[MEAM (force field)] CoFe3Mn (space group I4mm) (remark: without LO-TO splitting): highest phonon wavenumber at q = 0 (without LO–TO splitting) = 281 1/cm
[RPA@PBEsol] AlCo2Ti (space group P4/mmm) (remark: doubtful: it includes the strain energy of another functional's geometry): E_form = -0.5 eV/atom [expt.: AlCo2Ti (Fm-3m): formation enthalpy -220 kJ/mol, or -0.57 eV/atom (powder, 298 K, high-temperature direct synthesis calorimetry)]
[r²SCAN] Mn (manganese metal) (space group P6_3/mmc), pressure: 15 GPa: relative volume change = -4.336 %
[r²SCAN] Al2Co6Ga3In (space group Cm): calculated band gap = 0.0 eV